First-principles data

hybrid DFT (HSE06) predicts that Br4Cl2Li2Sn in I4/mmm has a calculated minimum direct energy gap of 2.602 eV. DFT (r2SCAN) predicts that CoRh in R-3m has a V/N of 12.7 Å3/atom. PET-MAD-S 1.6 (machine-learned potential) predicts that ordered Zr0.75Ti0.25PtSi in Pm (+1% biaxial strain in the (001) plane) has a V/N of 16.2 Å3/atom. DFT-PBEsol gives Pb2SnS2Se in Imm2 (-1.5% biaxial strain in the (001) plane) a longest S bond length in the first coordination shell of 2.960 angstrom and a lattice strain Δd/d_0 of the (001) planes of 1.167 %. PBE0@PBE gives an atomically thin sheet of SSeW (remark: doubtful) an electron affinity (EA) of 3.35 eV. DFT (r2SCAN) gives ordered Si2.5Ge0.5P4 in Cc an average of the 3 shortest interatomic distances from the P site of 2.260 angstrom. GW (G₀W₀@PBEsol) predicts that GeHf2O8Zr in Amm2 has a calculated minimum direct energy gap of 4.050 eV. DFT (r2SCAN) gives N8Nb3Ti4Zr in R3m a length of lattice vector a of 3.063 angstrom, a unit-cell parameter c of 60.64 angstrom, a calculated density of 6.808 g/cm^3, a mean nearest-neighbour distance of 2.150 angstrom, a shortest Nb nearest-neighbour distance of 2.203 angstrom and a longest Nb bond length in the first coordination shell of 2.216 angstrom. In the lab, InN (F-43m) shows a highest zone-centre phonon of 457 cm⁻¹ (film, Raman scattering). DFT-PBEsol gives indium nitride in F-43m (remark: without LO-TO splitting) a highest-frequency Γ mode without LO–TO splitting of 451 cm-1. SevenNet-l3i5 (machine-learned potential) gives Fe2MnNi5Pd4 in Pmm2 an enthalpy of formation of -0.07 eV atom⁻¹. CHGNet 0.3.0 (machine-learned potential) predicts that AuCaLaSi3 in Amm2 has a V/N of 22.1 Å3/atom. DFT (LDA) gives Ti3SiO8 in C2 (remark: doubtful) a hole effective mass (harmonic mean over directions) of 1.433 m_e.